| Formula | Symmetry | expt. | Method | K0 [GPa] |
|---|---|---|---|---|
| Ti6C3O2 | C2/m | - | r2SCAN | 213 |
| Rh2Pt7 | C2/m, No. 12 | - | r2SCAN+rVV10 | 269 |
| orthorhombic FeGaO3 | Pna21 | bulk modulus 226 GPa (Pc2_1n) | r2SCAN+U | 193 |
| Nb2O5 | Pmmn | - | r2SCAN | 160 |
| triclinic CuWO4 | - | bulk modulus 139 GPa | r2SCAN | 117 |
| Ir3Sn7 | Im-3m, No. 229 | - | r2SCAN | 129 |
| Ba5Co5O14 | P-3m1 | - | r2SCAN | 115 |
| LaCoGe3 | I4mm, No. 107 | - | r2SCAN+rVV10 | 107 |
| gamma′-Ni3Al | Pm-3m | bulk modulus 165 GPa (powder, energy-dispersive XRD in diamond anvil cell) | r2SCAN | 203 |
| RuPtBe2 | Fm-3m | - | r2SCAN+rVV10 | 240 |
| CdBeGe2N4 | I-4, No. 82 | - | r2SCAN | 179 |
| wolframite-type ScTaO4 | P2/c, No. 13 | - | r2SCAN | 190 |
| AlTa2O6 | Cmmm, No. 65 | - | r2SCAN | 254 |
| Cr2UO6 | P-31m | - | r2SCAN+U | 218 |
| PbCuAsO4 | P-1, No. 2 | - | r2SCAN+U+rVV10 | 41 |
| NaSr3NbO6 | R-3c, No. 167 | - | r2SCAN+rVV10 | 105 |
| CaV3O5 | Cmcm | - | r2SCAN | 179 |
| Na3LiTeO5 | P-1, No. 2 | - | r2SCAN | 65 |
| MgAlCrS4 | Imma | - | r2SCAN | 88 |
| Mg2Cd3Se5 | Cmc2_1, No. 36 | - | r2SCAN | 50 |
| MnPd3O6 | P2/m, No. 10 | - | r2SCAN+U | 196 |
| Ag2BeSiTe4 | I-4, No. 82 | - | r2SCAN+rVV10 | 53 |
| In3SnO6 | R-3, No. 148 | - | r2SCAN | 152 |
| Er5As4Se | Immm | - | r2SCAN | 87 |
| Sr4V4O11 | C2/m, No. 12 | - | r2SCAN | 125 |
| HoFeC2 | Amm2, No. 38 | - | PBEsol | 184 |
| Li2SrAl2Sn2 | R-3m | - | r2SCAN | 43 |
| orthorhombic perovskite ScVO3 | - | - | r2SCAN | 202 |
| BaSnSb2 | Pnma, No. 62 | - | r2SCAN+rVV10 | 27 |
| Hf2ZrN4 | C2/m, No. 12 | - | r2SCAN | 202 |
| Y2RhSi2 | C2/m, No. 12 | - | r2SCAN | 110 |
| Y2ZnO2 | I4/mmm | - | r2SCAN | 77 |